DFT results

Measurements on ZnP2O6 (amorphous) find a density of 2.88 g/cm³ (melt-quenched glass). With HSE06, we obtain for ZnP₂O₆ (C2/c) a computed direct band gap of 6.84 eV, a D_calc of 3.42 g/cm³ and an energy above the lowest-energy combination of other phases of 11 meV/atom.
Calculations on the silver copper tantalum selenide AgCu₂TaSe₄ (P-42m) with HSE06 yield a computed direct band gap of 3.00 eV.
In experiments on Ag0.5Al2.5S4 (alloy, spinel, Fd-3m), the density is 3.26 g/cm³ (X-ray density). Calculations on the silver aluminum sulfide AgAl₅S₈ (F-43m) with HSE06 yield a computed direct band gap of 2.40 eV, a computed energy gap including spin-orbit interaction of 2.38 eV, a D_calc of 3.21 g/cm³ and an energy above the lowest-energy combination of other phases of 29 meV/atom.
Calculations on the cesium silver iodide CsAg₂I₃ (Pnma) with PBE0 yield a computed direct band gap of 4.09 eV and a D_calc of 4.70 g/cm³.
With HSE06, we obtain for Sr₆Zn₃Ga₂Ge₂Se₁₆ (I2₁3) a computed direct band gap of 2.60 eV.
Calculations on the strontium palladium oxide SrPdO₃ (Pbca) with HSE06 yield a computed direct band gap of 3.52 eV.
In experiments on SnO2 (P42/mnm), the density is 6.95 g/cm³ (298 K). In experiments on SnO2 (rutile, P42/mnm), the band gap is 3.8 eV (powder, UV-vis-NIR diffuse reflectance). Calculations on SnO2 (P21/c) with HSE06 yield a computed direct band gap of 3.20 eV, a D_calc of 7.03 g/cm³ and an energy above the lowest-energy combination of other phases of 17 meV/atom.
Calculations on As₂TeSe₂ (C2/m) with r2SCAN+rVV10 yield a computed direct band gap of 0.84 eV.
With HSE06+D3, we obtain for Cs₄TaAsS₃ (P1) a computed direct band gap of 2.65 eV, a computed energy gap including spin-orbit interaction of 2.56 eV, a D_calc of 4.69 g/cm³ and an energy above the lowest-energy combination of other phases of 60 meV/atom.
With HSE06, we obtain for ThZnAsN (P6₃mc) a computed direct band gap of 1.07 eV and a computed energy gap including spin-orbit interaction of 0.95 eV.
Calculations on the aluminum vanadium oxide Al₂V₃O₈ (P4₃2₁2) with HSE06 yield a computed direct band gap of 1.51 eV.
Calculations on the strontium calcium silicide SrCaSi (Pnma) with HSE06 yield a computed direct band gap of 0.86 eV.